Calculated properties

formula, symmetry, case, method, remark, result, lab value
wurtzite MgSe(11-20) surface, -, 6.3-Å-thick slab, PBE+D3(BJ), -, CBM depth below vacuum 3.20 eV, -
theta-Al2O3(001) surface, -, 10.9-Å-thick slab, DFT-PBEsol, -, CBM depth below vacuum 3.85 eV, Al2O3 (phase not stated): electron affinity = 1.35 eV
ordered K0.2Na0.8Cl, C2/m, "V_{Cl} (q = 0) (site 1 of 3), 30-atom supercell", DFT-r2SCAN, -, M_tot per cell 1 μ_B; largest local magnetic moment (spin contribution) 0.018 μ_B, -
NbS4Sb, P2/m, "sheet, 1 ML", PBE+D3(BJ), -, work function Φ 5.59 eV, -
HfO9Pb3SnZr, Cm, -, MACE-MPA-0 (machine-learned potential), -, ΔH_f -2.29 eV per atom, -
CoAl, R-3m, "(10-10) surface, 3.9 Å film", DFT-PBE, -, work function Φ 4.27 eV, -
InSb-I(110) surface, -, 14.1-Å-thick slab, r2SCAN+rVV10, -, CBM depth below vacuum 4.10 eV, "electron affinity = 4.59 eV (single crystal, (110) face, photoelectric threshold minus gap)"
SeTeZr, -, "sheet, -2% in-plane biaxial strain", MS2, -, electronic density of states near the Fermi level (within about 0.4 eV) 0.245 states/eV per atom, -
Ga2NiS4, -, "In_{Ga} in a sheet, 1 out of 8", DFT-r2SCAN, not the ground state, IP 5.00 eV, -
MoS3TeW, P3m1, "Sb_{W}, 1 out of 4", DFT-PBEsol, doubtful, M_tot per cell 0.264 μ_B; largest local magnetic moment (spin contribution) 0.049 μ_B, -
MgO6Zn5(100) surface, C2, 14.5-Å-thick slab, PBE+D3(BJ), doubtful: it includes the strain energy of another functional's geometry, γ_surf 1.28 J m-2, -
matlockite-type BaFI, P4/nmm, "(100) surface, 9.2 Å film", DFT-PBEsol, -, IP 5.23 eV, -
Hf2Zr2CN3, R3m, -, PET-OMat-S (machine-learned potential), -, ΔH_f -1.63 eV per atom, -
Ga2LuO6Sc, P-3m1, -, MACE-MPA-0 (machine-learned potential), -, ΔH_f -2.89 eV per atom, -
fcc Cu(001) surface, -, 3.6-Å-thick slab, DFT (LDA), -, work function Φ 5.12 eV, "work function = 4.59 eV (fcc, single crystal, (001) face)"
rh-In2O3, -, -, PBEsol+D3, -, cell volume per atom 12.9 Å^3/atom, volume = 12.61 Å³/atom (diffraction)